Benchmark for EuAgSb (P63/mmc)

### Transverse speed of sound
| source | value | notes |
|---|---|---|
| r2SCAN+rVV10 | 2.02 km/s | calculated |
| lab | 2 km/s | hexagonal, Ag site fully occupied, ceramic, ultrasonic pulse receiver |

### Poisson's ratio
| source | value | notes |
|---|---|---|
| r2SCAN+rVV10 | 0.24 | calculated |
| lab | 0.24 | polycrystal, from ultrasonic longitudinal and shear sound speeds |

### Shear modulus
| source | value | notes |
|---|---|---|
| r2SCAN+rVV10 | 32.8 GPa | calculated |
| r2SCAN | 30.6 GPa | calculated |
| lab | 30.4 GPa | hexagonal, Ag site fully occupied, ceramic, ultrasonic sound velocities |

### Volume
| source | value | notes |
|---|---|---|
| r2SCAN | 27.08 Å³/atom | calculated |
| r2SCAN+rVV10 | 26.36 Å³/atom | calculated |
| lab | 27.03 Å³/atom | diffraction |

### Young's modulus
| source | value | notes |
|---|---|---|
| r2SCAN | 76 GPa | calculated |
| r2SCAN+rVV10 | 81.3 GPa | calculated |
| lab | 75.5 GPa | hexagonal, Ag site fully occupied, ceramic, ultrasonic sound velocities |

### Longitudinal speed of sound
| source | value | notes |
|---|---|---|
| r2SCAN+rVV10 | 3.46 km/s | calculated |
| lab | 3.43 km/s | hexagonal, Ag site fully occupied, ceramic, ultrasonic pulse receiver |

### Debye temperature
| source | value | notes |
|---|---|---|
| r2SCAN+rVV10 | 224 K | calculated |
| lab | 218 K | hexagonal, Ag site fully occupied, ceramic, from elastic constants, ultrasonic sound velocities |

### Bulk modulus
| source | value | notes |
|---|---|---|
| r2SCAN+rVV10 | 52.2 GPa | calculated |
| r2SCAN | 49 GPa | calculated |
| lab | 48.9 GPa | hexagonal, Ag site fully occupied, ceramic, ultrasonic sound velocities |